bismuth orthotantalate [I4₁/a] / DFT (PBEsol) / volume: 13.2 Å³/atom; vs experiment: BiTaO4 (Pnna): volume 13.72 Å³/atom (diffraction)
CdO₂Sn [P4mm] / DFT-LDA / volume: 16.2 Å³/atom
14H-carborundum [P3m1], +1% biaxial strain in the (10-10) plane / Vashishta (force field) / volume: 10.5 Å³/atom; vs experiment: unstrained SiC (P3m1): volume 10.35 Å³/atom (diffraction)
indium monoarsenide, +2.4% biaxial strain in the (111) plane / DFT (PBEsol) / volume: 29.2 Å³/atom; vs experiment: unstrained InAs (F-43m): volume 27.79 Å³/atom (diffraction)
MgAlPO5 [P21/c] / DFT (PBEsol) / volume: 12.5 Å³/atom
Nb2AsP [Cm], -3% uniaxial strain along [100] / r2SCAN meta-GGA / volume: 16.5 Å³/atom
gadolinium scandium oxide [Pnma], -1% biaxial strain in the (001) plane / rigid-ion Morse (force field) / volume: 12.5 Å³/atom; vs experiment: unstrained GdScO3 (Pnma): volume 12.47 Å³/atom (diffraction)
PbSb2O6 [P-31m] / DFT (PBEsol) / volume: 14.7 Å³/atom; vs experiment: volume 14.49 Å³/atom (diffraction)
CSi₂ [Imm2] / SevenNet-l3i5 (machine-learned potential) / volume: 13.2 Å³/atom
Nb₂S₃Te [P3m1] / PBE+D3(BJ) / volume: 20.2 Å³/atom
VZn₃ [Pm3̄m], -4.5% biaxial strain in the (001) plane / SevenNet-0 (machine-learned potential) / volume: 13.7 Å³/atom; vs experiment: unstrained VZn3 (Pm-3m): volume 14.24 Å³/atom (diffraction)
Al₂GaInSb₄ [Pmm2], at 1 GPa / DFT (PBEsol) / volume: 29.8 Å³/atom